crystal	space group	case	method	remark	result	measured
tetragonal Pb3SeTe2	No. 139	P = 3 GPa	LDA	-	calculated direct gap Eg,dir 0.321 eV	-
triclinic C17H10N5O8Te4	No. 2	-	HSE06+D3(BJ)	-	calculated direct gap Eg,dir 1.077 eV; hole effective mass (harmonic mean over directions) 0.974 mₑ	-
monoclinic AlCdCuSe3	No. 8	-	LDA (VWN)	doubtful: the gap is so narrow that the bands may be crossed or inverted	calculated direct gap Eg,dir 0.071 eV	-
tetragonal ZrAl2BaO6	No. 123	-	GW (G0W0@r2SCAN)	-	calculated direct gap Eg,dir 3.610 eV	-
monoclinic C2As2O6S2	No. 15	P = 6 GPa	HSE12s	-	calculated direct gap Eg,dir 2.767 eV; hole effective mass (harmonic mean over directions) 0.779 mₑ	-
monoclinic C4H8N2S3	No. 4	P = 3 GPa	DD-r2SCANH	-	calculated direct gap Eg,dir 3.132 eV	-
monoclinic Sc3LaAs4Se4	No. 6	+1.5% equibiaxial strain in (010)	HSE06	-	calculated direct gap Eg,dir 1.008 eV; E_strained − E_unstrained 3.636 meV per atom; mean in-plane normal stress in the tension-positive convention 1.988 GPa	-
triclinic C8H6O4S2W	No. 2	-	r2SCAN0	-	calculated direct gap Eg,dir 3.460 eV	-
stannite ZnAg2SiSe4	No. 121	-	optPBE-vdW	-	calculated direct gap Eg,dir 0.291 eV	-
orthorhombic SnGe2SiO8	No. 65	ε_[010] = -1.6%, uniaxial	HSE06@PBE	-	calculated direct gap Eg,dir 3.847 eV	-
tetragonal CdBeGe2As4	No. 121	in the unit cell of BeZnGe2As4	HSE06	-	calculated direct gap Eg,dir 0.525 eV	-
monoclinic PtHf2S2Se4	No. 8	ε_[001] = -2%, uniaxial	GW (G0W0@PBEsol)	-	calculated direct gap Eg,dir 1.571 eV	-
orthorhombic V2Sr2O7	No. 63	-	HSE06	-	calculated direct gap Eg,dir 2.448 eV	V2Sr2O7 (P-1): band gap = 2.97 eV (powder, UV-visible absorption edge)
I-WCu2S4	-	-	HSE12	-	calculated direct gap Eg,dir 2.939 eV	-
PbSb2O6-type SrSb2O6	No. 162	-	PBE0@PBE	-	calculated direct gap Eg,dir 5.672 eV	-
monoclinic ZnCd3Se3Te	No. 6	-	GW (G0W0@PBEsol)	-	calculated direct gap Eg,dir 1.299 eV	-
Zn3WN4	I-42m	-	HSE12s	-	calculated direct gap Eg,dir 3.671 eV	-
monoclinic Bi2Sb2S3Te3	No. 10	-	MN15	-	calculated direct gap Eg,dir 1.436 eV	-
monoclinic PbCs2Cl4	No. 12	-	HSE06	-	calculated direct gap Eg,dir 4.493 eV	-
trigonal Al2MgGeO6	No. 164	-1.6% equibiaxial strain in (0001)	r2SCANh	-	calculated direct gap Eg,dir 1.916 eV	-
rock-salt CsF	No. 225	-	PBEsol	-	calculated direct gap Eg,dir 5.652 eV	-
trigonal S	No. 152	-	LDA	doubtful: it relaxed to a cell whose proportions differ from the given one's by over 8%	calculated direct gap Eg,dir 1.711 eV	-
monoclinic AuK2Rb2Br2Cl	No. 10	-	HSE06	-	calculated direct gap Eg,dir 3.747 eV	-
C4H5N3O2	P1	-2% uniaxial strain along [010]	r2SCAN+D3(BJ)	doubtful: it relaxed to a cell whose proportions differ from the given one's by over 8%	calculated direct gap Eg,dir 2.482 eV	-